Task: estimate the DFT (r2SCAN) result for Pb5 Se5 Te1 Zn1 [P3, No. 143].
Answer: volume 35 Å3/atom

Task: estimate the DFT (r2SCAN) result for Al2 Mo4 Nb3 [P-3m1, No. 164] (-4.5% uniaxial strain parallel to [1-100]).
Answer: volume 16 Å3/atom

Q: What does PBEsol+SOC give for Ag1 Cu2 Pt1 [P2/m, No. 10]?
A: The density of electronic states g(E) within roughly 0.2 eV on either side of the Fermi level is 0.362 states/eV per atom.

Task: estimate the MACE-MPA-0 (machine-learned potential) result for As2 Ni1 Sr1 Ti1 [F222, No. 22].
Answer: volume 21 Å3/atom

Task: estimate the DFT (PBEsol) result for PbMgSn3Se2Te3 [Amm2] (+0.5% biaxial strain in the (001) plane).
Answer: volume 29 Å3/atom

Q: What does HSE06+D3(BJ) give for C₂₈H₂₀F₄N₆ [P2₁/m, No. 11] (under 1.5 GPa pressure) (remark: doubtful: the cell isn't fully relaxed)?
A: The volume is 9 Å3/atom.
In experiments on C28H20F4N6 (P21/m) at ambient pressure, the volume is 10.41 Å³/atom (300 K, diffraction).

Q: What does DFT (PBEsol) give for Ca1 O7 Pr2 Sc2 [I4/mmm, No. 139]?
A: The formation energy is -3.3 eV per atom.

Task: estimate the r2SCAN+rVV10 result for Cu2 Mg1 Pd5 [I4/mmm, No. 139].
Answer: formation energy -0.3 eV per atom

Task: estimate the DFT (r2SCAN) result for Ag2 Cd1 S3 Si1 Te1 [Pc, No. 7].
Answer: hole effective mass (harmonic mean over directions) 0.802 m0 and relative energy vs. Cm ordering -5.167 meV atom⁻¹

Q: What does DFT (PBEsol) give for Ge10 Si1 Sn5 [P3m1, No. 156]?
A: The volume is 26 Å3/atom.

Task: estimate the DFT (PBEsol) result for Ta3Zr2Fe2 [C2/m].
Answer: volume 17 Å3/atom

Q: What does DFT (r2SCAN) give for Ga1 Hf2 Nb1 [Cmcm, No. 63]?
A: The incompressibility is 129 GPa.

Task: estimate the DFT (PBEsol) result for In4 Sb1 Se3 [I4/mmm, No. 139] (-1% equibiaxial strain in (001)).
Answer: volume 25 Å3/atom

Q: What does r2SCAN+rVV10 give for Nb1 Pt2 [Immm, No. 71]?
A: The formation energy is -0.8 eV per atom.

Q: What does DFT (PBEsol) give for Fe1 Pd8 [I4/mmm, No. 139] (AFM stacking of FM (101) layers)?
A: The volume is 14 Å3/atom.

Q: What does DFT (r2SCAN) give for Cd1 O2 Zn1 [P3m1, No. 156] (-0.5% uniaxial strain parallel to [1-100])?
A: The volume is 14 Å3/atom.

Task: estimate the DFT (r2SCAN) result for As2 Cl1 Nd1 O4 [P4/mmm, No. 123] (remark: doubtful: the gap is so narrow that the bands may be crossed or inverted).
Answer: calculated electronic band gap 0.1 eV

Q: What does DFT (PBEsol) give for Al1 Fe7 [Fm-3m, No. 225]?
A: The density of electronic states g(E) within roughly 0.2 eV on either side of the Fermi level is 1.357 states/eV per atom, the spin polarization ratio near the Fermi energy is 6.32 % and the largest on-site spin moment is 2.131 Bohr magnetons.

Task: estimate the vdW-DF2 result for Mo3 Te8 V1 [Pmm2, No. 25].
Answer: net magnetization 0.1 μ_B/atom

Q: What does DFT (PBEsol) give for Cd2 Pb3 Se5 [R-3m, No. 166]?
A: The min. optical phonon freq. at Γ (imag. as negative) is 35.83 cm⁻¹.

Q: What does DFT (r2SCAN) give for In1 Pd6 Te1 [P4/mmm, No. 123]?
A: The density ρ is 11.22 g cm⁻³, the average nearest-neighbour interatomic distance is 2.836 Å, the unit-cell edge length a is 4.018 Å, the length of lattice vector c is 8.079 Å and the ⟨dNN⟩ (In site, 12-fold coordination) is 2.836 Å.

Q: What does PET-OMAD-S+D3(BJ) (machine-learned potential) give for C₁₂H₁₂N₂Te₂ [P-1, No. 2] (under 1.5 GPa pressure)?
A: The volume is 10 Å3/atom.
Experimentally, C12H12N2Te2 (P-1) at ambient pressure has a volume of 11.63 Å³/atom (93 K, diffraction).

Task: estimate the r2SCAN+D3(BJ) result for C₁₀H₄P₂S₂ [P2₁/c, No. 14].
Answer: density ρ 1.574 g cm⁻³, average nearest-neighbour interatomic distance 1.309 Å, unit-cell edge length a 4.621 Å, b-axis length 9.676 Å, length of lattice vector c 11.90 Å and conventional unit cell angle β 97.44 deg

Q: What does rVV10 give for Nb1 S6 Se4 Sn4 [P3m1, No. 156] (+2.4% shear deformation between [11-20] and [1-100])?
A: The density of electronic states g(E) within roughly 0.4 eV on either side of the Fermi level is 0.230 states/eV per atom, the E_strained − E_unstrained is 1.746 meV atom⁻¹ and the τ_shear is 0.960 GPa.

Task: estimate the DFT (PBEsol) result for rambergite (MnS) (remark: not the ground state).
Answer: orbital moment m_orb of the most strongly magnetic element 0.004 Bohr magnetons

Q: What does DFT-LDA give for Ag1 Fe1 Sc2 [P4/mmm, No. 123]?
A: The density of electronic states g(E) within roughly 0.2 eV on either side of the Fermi level is 0.553 states/eV per atom and the average Fermi velocity is 4.332 10⁵ m/s.

Q: What does DFT (r2SCAN) give for Cd3 Fe4 Ge1 [P4/mmm, No. 123] (remark: doubtful: it relaxed to a cell whose proportions differ from the given one's by over 8%)?
A: The volume is 15 Å3/atom.

Q: What does N12 give for Hf1 Se2 Te2 Zr1 [P-3m1, No. 164] (-0.5% equibiaxial strain in (0001))?
A: The density of electronic states g(E) within roughly 0.4 eV on either side of the Fermi level is 0.264 states/eV per atom.

Q: What does MACE-MPA-0 (machine-learned potential) give for Mo5 V3 [Cmmm, No. 65]?
A: The incompressibility is 283 GPa.

Task: estimate the DFT (PBEsol) result for In1 Mg2 O6 Sb1 [R3, No. 146] (-1% uniaxial strain parallel to [0001]).
Answer: calculated direct band gap 2.455 eV

Task: estimate the MACE-MPA-0 (machine-learned potential) result for LuNiSi [I41md] (on the lattice of CeNiSi).
Answer: G_VRH 29.51 GPa, VRH Young's modulus 77.68 GPa, elastic stiffness coefficient c11 97.63 GPa, elastic stiffness coefficient c12 41.02 GPa, elastic stiffness coefficient c13 62.49 GPa and elastic stiffness coefficient c33 122.3 GPa

Q: What does mBEEF give for Mo2 S2 Se2 Te2 W1 [P3m1, No. 156] (remark: doubtful: it includes the strain energy of another functional's geometry)?
A: The formation energy is -0.5 eV per atom.